{"compound": "Cu2ZnSiSe4", "space_group": "I-42m", "system": "In substitutional on Zn (In(Zn)), on 1 of 4 sublattice sites", "method": "r²SCAN", "computed widest gap near the Fermi level [eV]": 0.372, "computed gap between filled and empty levels [eV]": 0.000, "measured": "Cu2ZnSiSe4 (Pmn21): band gap = 2.35 eV (roughly, a direct gap, at room temperature, by electrolyte electroreflectance, on a single crystal)"}
{"compound": "MgNiO3", "space_group": "R-3", "method": "DD-RSH-CAM", "computed widest gap near the Fermi level [eV]": 3.881, "computed gap between filled and empty levels [eV]": 3.881}